Calculated properties

When Y₂ZnSi (C2/m, #12) is calculated with r²SCAN, the volume is 22 Å^3/atom.
We ran PBEsol on V7Si (I4/mmm) and found that its volume is 13 Å^3/atom.
We ran r²SCAN on TiNb₂ (Cmcm, #63) and found that its volume is 18 Å^3/atom.
We ran r²SCAN+D3(BJ)-ATM on Pt₃PdSe₈ (R-3m, #166) and found that its volume is 23 Å^3/atom.
When ordered Mg₀.₇₅Zn₀.₂₅Se₀.₂₅S₀.₅Te₀.₂₅ (Pmm2, #25) is calculated with r²SCAN, the volume is 25 Å^3/atom.
When ordered TaTe₄I₀.₅Cl₀.₅ (P1, #1) is calculated with r²SCAN+D3(BJ), the volume is 31 Å^3/atom.
When ordered In₀.₄Al₀.₆Sb (Imm2, #44) is calculated with PET-MAD-S 1.6 (machine-learned potential), the volume is 32 Å^3/atom.
We ran PET-MAD-S 1.6 (machine-learned potential) on ordered Ba₁.₅Sr₀.₅CaMg (Immm, #71) and found that its volume is 47 Å^3/atom.
We ran PBEsol on ordered BaCu₂Te₀.₇₅Se₁.₂₅ (Pm, #6) and found that its volume is 22 Å^3/atom.
When ordered Hf₀.₆Zr₀.₄S₁.₆Te₀.₄ (Cm, #8) is calculated with rVV10, the volume is 25 Å^3/atom.
We ran HSE06 on Pt₄NiPd₃Au₄Ga₄ (I4mm, #107) and found that its volume is 15 Å^3/atom.
We ran PBEsol on Mg₃FeO₄ (Pm-3m, #221) and found that its volume is 9 Å^3/atom.
We ran r²SCAN+SOC on Mg3PtPd2 (P4/mmm) and found that its volume is 16 Å^3/atom.
When Cs2PtIClBr2 (Pm) is calculated with r²SCAN, the volume is 43 Å^3/atom.
When Ta₇Cr₆ (R-3m, #166) is calculated with r²SCAN, the volume is 15 Å^3/atom.
When CaTe (Fm-3m) is measured, the volume is 31.93 Å³/atom (diffraction). When B1 CaTe is calculated with PBEsol, the volume is 31 Å^3/atom.
We ran PET-OMat-S (machine-learned potential) on ordered Cd₀.₈Zn₀.₂Se₀.₈S₀.₂ (P1, #1) and found that its volume is 28 Å^3/atom.
We ran SCAN+rVV10 on SrTiNiAs₂ (I-4m2, #119) and found that its volume is 20 Å^3/atom.
When TaW₃B₄ (Cm, #8) is calculated with PBEsol, the volume is 10 Å^3/atom.
We ran r²SCAN on Mg₄Se₃O (Pm-3m, #221) and found that its volume is 18 Å^3/atom.
When BaCeN2 (P63/mmc) is calculated with HSE06, the volume is 18 Å^3/atom.
We ran HSE06 on Li₂CaI₄ (C2/m, #12) and found that its volume is 37 Å^3/atom.
We ran PBEsol on Ta₅MoSi₈ (Amm2, #38) and found that its volume is 15 Å^3/atom.
When Mo12RhPb3 (Fm-3) is calculated with PBEsol, the volume is 16 Å^3/atom.
We ran PBEsol on La3RhAl3Ge2 (P-62m) and found that its volume is 22 Å^3/atom.
As measured, Ca3WO6 (P21/c) has a volume of 12.91 Å³/atom (diffraction). When Ca3WO6 (R-3) is calculated with PET-MAD-S 1.6 (machine-learned potential), the volume is 14 Å^3/atom.
When HfNb₃In₂ (P1, #1) is calculated with HSEsol, the volume is 19 Å^3/atom.
We ran r²SCAN on Au₃Ag (Cmmm, #65) and found that its volume is 17 Å^3/atom.
We ran MACE-MPA-0 (machine-learned potential) on YAgAl4Ge2 (R-3m) and found that its volume is 20 Å^3/atom.
When Li₂NiCu₉ (P-3m1, #164) is calculated with WC, the volume is 11 Å^3/atom.
We ran r²SCAN on YNi₂Zn (Pmma, #51) and found that its volume is 16 Å^3/atom.
When IrSbP (P2₁/c, #14) is calculated with PBEsol, the volume is 18 Å^3/atom.